Calculated properties

Q: What does r2SCAN give for Nb2As4O11 [P-1, no. 2]?
A: The calculated Eg^dir is 3.11 eV.

Task: estimate the r2SCAN result for AlSb.
Answer: r2SCAN-BTE κl ∥ a at 300 K 61.38 W/m·K, lattice thermal conductivity along the b axis at 300 K (BTE, r2SCAN) 61.38 W/m·K, lattice thermal conductivity along the c axis at 300 K (BTE, r2SCAN) 61.38 W/m·K, r2SCAN BTE mean free path Λ50 at 50% thermal conductivity accumulation at 300 K 344.2 nm, isotope-pure κph at T = 300 K, averaged over directions (BTE, r2SCAN) 64.90 W/m·K and fractional four-phonon contribution to the inverse lifetime of heat-carrying phonons at 300 K from Boltzmann transport theory at the r2SCAN level 23.7 %
When AlSb (F-43m) is measured, the thermal conductivity is 56 W/(m K) (300 K) and the thermal conductivity is 60 W/(m K) (sphalerite, 300 K).

Q: What does an independent-particle absorption spectrum (r²SCAN, shifted to HSE06's gap) give for HgZn2Se3 [Cc]?
A: The calculated absorption onset relative to the band gap is 0.04 eV.

Q: What does HISS give for KMgAs [P4/nmm, no. 129]?
A: The HISS-predicted energy gap is 2.29 eV and the calculated difference between the lowest direct and fundamental band gaps (E_dir − Eg) in HISS is 0.03 eV.

Q: What does r²SCAN, with independent particles give for YRhGa [Pnma, no. 62]?
A: The 193 nm k value of the film is 1.75, the thin-film refractive index (n) at λ = 193 nm is 1.52 and the thickness for OD 3 at 193 nm is 62 nm.

Q: What does r²SCAN+rVV10, Reuss's bound at 300 K give for CaGeTe2 [Pm, no. 6]?
A: The Reuss-averaged bulk modulus BR at 300 K (r2SCAN+vdW) is 33.3 GPa.

Q: What does Boltzmann equation in r²SCAN give for chalcopyrite CdSnAs2 (temperature: 300) (remark: without scattering by electrons)?
A: The average κL (r2SCAN, 300 K) is 8.6 W/m·K, the lattice contribution to the thermal conductivity along the least conducting axis at 300 K, calculated by solving the BTE with the r²SCAN functional is 8.55 W/m·K and the ratio of κL in the most conductive direction to that in the least conductive at 300 K (Boltzmann transport, r²SCAN) is 1.01.
Measurements on it find a thermal conductivity of 4 W/(m K) (chalcopyrite, 300 K).

Task: estimate the r2SCAN result for Sc2RhB6 [Pbam, no. 55].
Answer: net magnetic moment μ 0.00 μB per atom

Q: What does HSE06 give for ordered Mg0.2Zn0.8Te [I-4, no. 82]?
A: The calculated VBM–CBM gap is 2.42 eV.

Task: estimate the HSE06 result for Mg2BiN [R-3m, no. 166].
Answer: calculated VBM–CBM gap 0.00 eV

Q: What does r²SCAN+U give for Pd4V2O9 [P-3c1]?
A: The mean atomic volume is 11.2 Å³ per atom.

Task: estimate the r2SCAN result for V6Fe7 [R-3m, no. 166].
Answer: intermediate-to-maximum principal plasma frequency ratio 1, flat-surface absorptance averaged over the solar spectrum 36 %, luminous transmittance in daylight (10 nm film) 13.9 %, LSPR quality factor −ε′/ε″ (λ = 555 nm) 0.11, R at 555 nm 61 % and reflectance difference between polarizations at 555 nm 1 points

Q: What does r2SCAN give for Hf3MnPt12 [P4/mmm]?
A: The shear modulus is 102 GPa and the Young's modulus (Y) is 269 GPa.

Q: What does r²SCAN+U give for the (100) cubic spinel CdCr2O4 surface?
A: The surface energy γ is 1.60 J/m².

Q: What does r2SCAN give for CaMg2Au4 [I4/mmm, no. 139]?
A: The volumetric mass density is 10.62 g/cc, the E_hull (compound itself excluded from the hull) is 5 meV atom⁻¹, the cohesive energy per atom is 3.41 eV atom⁻¹ and the total DOS at the Fermi energy is 0.27 per eV per atom.

Q: What does r²SCAN+U give for Ba8V7O22 [R-3m, no. 166]?
A: The min ω_opt(Γ) is 27 cm-1.